DFT results

* Ti6SeS5 in P-6m2: DFT (PBEsol) lattice parameter a 3.231 angstrom, unit-cell parameter c 19.42 angstrom, ρ 4.979 g/cm^3, mean nearest-neighbour distance 2.458 angstrom, minimum first-shell coordination distance d_min of Ti 2.440 angstrom, longest Ti–neighbour distance in the first coordination sphere 2.560 angstrom
* Cu6SnGe in Pmm2, +3% uniaxial strain along [001]: DFT (PBE) lattice parameter a 4.252 angstrom, unit-cell edge length b 5.457 angstrom, unit-cell parameter c 4.809 angstrom, ρ 8.520 g/cm^3, mean nearest-neighbour distance 2.623 angstrom, minimum first-shell coordination distance d_min of Cu 2.593 angstrom
* gamma-TiCu in P4/nmm: DFT (PBEsol) lattice parameter a 3.079 angstrom, unit-cell parameter c 5.835 angstrom, ρ 6.687 g/cm^3, mean nearest-neighbour distance 2.567 angstrom; vs measured: a = 3.11 Å (TiCu type (B11), Ti-rich side); TiCu (amorphous): density = 6.25 g/cm³
* stannite-type Cu2CdSnTe4, at 0.5 GPa: DFT (PBEsol) lattice parameter a 6.181 angstrom, unit-cell parameter c 12.24 angstrom, ρ 6.170 g/cm^3, mean nearest-neighbour distance 2.610 angstrom, minimum first-shell coordination distance d_min of Te 2.546 angstrom, longest Te–neighbour distance in the first coordination sphere 2.805 angstrom; vs measured: Cu2CdSnTe4 (I-42m) at ambient pressure: a = 6.2 Å; Cu2CdSnTe4 (tetragonal, I-42m) at ambient pressure: density = 6.1318 g/cm³ (calculated from lattice parameters, X-ray diffraction)
* InGe2TaTe8 in Cm, +0.75% uniaxial strain along [010]: PBE+D3(BJ) lattice parameter a 15.26 angstrom, unit-cell edge length b 3.947 angstrom, unit-cell parameter c 11.29 angstrom, ρ 7.154 g/cm^3, mean nearest-neighbour distance 2.756 angstrom, minimum first-shell coordination distance d_min of In 2.826 angstrom
* InGaTe2 in I4/mcm, +3.6% biaxial strain in the (001) plane: DFT (PBEsol) lattice parameter a 8.563 angstrom, unit-cell parameter c 6.558 angstrom, ρ 6.074 g/cm^3, mean nearest-neighbour distance 2.814 angstrom, minimum first-shell coordination distance d_min of Te 2.659 angstrom, longest Te–neighbour distance in the first coordination sphere 2.659 angstrom
* Ti7V in P-6m2, +1% biaxial strain in the (0001) plane: DFT (PBEsol) lattice parameter a 2.903 angstrom, unit-cell parameter c 18.00 angstrom, ρ 4.879 g/cm^3, mean nearest-neighbour distance 2.783 angstrom, minimum first-shell coordination distance d_min of V 2.696 angstrom, longest V–neighbour distance in the first coordination sphere 2.903 angstrom
* SrHCl in P4/nmm: DFT (PBE) lattice parameter a 4.124 angstrom, unit-cell parameter c 7.024 angstrom, ρ 3.449 g/cm^3, mean nearest-neighbour distance 2.698 angstrom; vs measured: a = 4.092, c = 6.947 Å (PbFCl type), density = 3.52 g/cm³ (PbFCl type)
* WMo3S8 in Pmm2, -1% biaxial strain in the (010) plane: PBE+D3(BJ) lattice parameter a 3.118 angstrom, unit-cell edge length b 12.13 angstrom, unit-cell parameter c 5.401 angstrom, ρ 5.921 g/cm^3, mean nearest-neighbour distance 2.394 angstrom, minimum first-shell coordination distance d_min of Mo 2.392 angstrom
* MgGeO3 in C2/m: DFT (PBE) lattice parameter a 12.88 angstrom, unit-cell edge length b 3.067 angstrom, unit-cell parameter c 5.845 angstrom, ρ 4.257 g/cm^3, mean nearest-neighbour distance 1.820 angstrom, lattice parameter β (conventional cell) 101.6 °; vs measured: MgGeO3 (ilmenite, R-3): density = 4.97 g/cm³
* Ge2SiN4 in I-42d, -2% biaxial strain in the (001) plane: DFT (PBEsol) lattice parameter a 6.600 angstrom, unit-cell parameter c 6.766 angstrom, ρ 5.169 g/cm^3, mean nearest-neighbour distance 1.767 angstrom, minimum first-shell coordination distance d_min of Ge 1.837 angstrom, longest Ge–neighbour distance in the first coordination sphere 1.842 angstrom
* LuAuGe in P6_3mc: DFT (PBE) lattice parameter a 4.448 angstrom, unit-cell parameter c 7.170 angstrom, ρ 12.02 g/cm^3, mean nearest-neighbour distance 2.751 angstrom; vs measured: a = 4.378, c = 7.114 Å (X-ray diffraction)
* Nb3Ni3GeSi2 in P-62m, at 12 GPa: DFT (PBEsol) lattice parameter a 6.074 angstrom, unit-cell parameter c 3.631 angstrom, ρ 8.355 g/cm^3, mean nearest-neighbour distance 2.401 angstrom, avg. NN distance at the Nb site (15 neighbors) 2.820 angstrom
* Ta6O in C2/m, -2% biaxial strain in the (001) plane: DFT (PBEsol) lattice parameter a 4.752 angstrom, unit-cell edge length b 9.399 angstrom, unit-cell parameter c 4.945 angstrom, ρ 16.65 g/cm^3, mean nearest-neighbour distance 2.151 angstrom, minimum first-shell coordination distance d_min of Ta 2.051 angstrom
* magnesium niobate (MgNb2O6) in P4_2/mnm: DFT (PBEsol) lattice parameter a 4.723 angstrom, unit-cell parameter c 9.150 angstrom, ρ 4.981 g/cm^3, mean nearest-neighbour distance 1.986 angstrom; vs measured: MgNb2O6 (columbite, Pbcn): density = 5.04 g/cm³
* GeBiSbSe4 in I-4m2, at 4.5 GPa: DFT (PBEsol) lattice parameter a 5.593 angstrom, unit-cell parameter c 10.98 angstrom, ρ 6.951 g/cm^3, mean nearest-neighbour distance 2.733 angstrom, minimum first-shell coordination distance d_min of Se 2.645 angstrom, longest Se–neighbour distance in the first coordination sphere 2.847 angstrom
* Sm3Cr5GeO14 in P3: PBE+U lattice parameter a 8.006 angstrom, unit-cell parameter c 5.340 angstrom
* Mo6CoIr in Pm-3, +1.5% biaxial strain in the (111) plane: DFT (PBE) lattice parameter a 4.968 angstrom, ρ 11.21 g/cm^3, mean nearest-neighbour distance 2.525 angstrom, minimum first-shell coordination distance d_min of Ir 2.769 angstrom, longest Ir–neighbour distance in the first coordination sphere 2.802 angstrom, lattice strain Δd/d_0 of the (111) planes -1.596 %
* Cd3Mg4S4Se3 in R3m, +2.4% biaxial strain in the (11-20) plane: DFT (PBEsol) lattice parameter a 4.188 angstrom, unit-cell parameter c 72.47 angstrom, ρ 3.705 g/cm^3, mean nearest-neighbour distance 2.519 angstrom, minimum first-shell coordination distance d_min of Se 2.561 angstrom, longest Se–neighbour distance in the first coordination sphere 2.663 angstrom
* WMoP2I2 in Pmc2_1, +1% uniaxial strain along [001]: r2SCAN+D3(BJ) lattice parameter a 3.424 angstrom, unit-cell edge length b 12.65 angstrom, unit-cell parameter c 6.243 angstrom, ρ 7.315 g/cm^3, mean nearest-neighbour distance 2.524 angstrom, minimum first-shell coordination distance d_min of W 2.421 angstrom
* lead(II) oxide (PbO), sheet: DFT (PBEsol) (remark: doubtful) lattice parameter a 3.970 angstrom
* TaNbP2 in Imm2: DFT (PBE) lattice parameter a 3.338 angstrom, unit-cell edge length b 3.342 angstrom, unit-cell parameter c 34.27 angstrom, ρ 8.750 g/cm^3, mean nearest-neighbour distance 2.537 angstrom, minimum first-shell coordination distance d_min of Ta 2.534 angstrom
* Cd4Mg3ZnTe8 in I-4m2: DFT (PBEsol) lattice parameter a 9.097 angstrom, unit-cell parameter c 12.78 angstrom, ρ 5.050 g/cm^3, mean nearest-neighbour distance 2.744 angstrom, minimum first-shell coordination distance d_min of Zn 2.668 angstrom, longest Zn–neighbour distance in the first coordination sphere 2.668 angstrom
* indium antimonide (InSb): DFT (PBE) lattice parameter a 6.634 angstrom, ρ 5.381 g/cm^3, mean nearest-neighbour distance 2.873 angstrom; vs measured: a = 6.49 Å (zincblende, 298 K), density = 5.78 g/cm³ (cubic)